1. Ta$_{2}$O$_{5}$ (tantalum pentoxide) (Pmmn): HSE calculated direct band gap 4.58 eV, crystallographic density D$_{x}$ 7.61 g/cm3, energy relative to competing phases -114 meV atom⁻¹; vs experimental value: Ta2O5 (Amm2): band gap = 4.0 eV (powder, diffuse reflectance); Ta2O5 (β (orthorhombic)): density = 8.18 g/cm³ (296 K)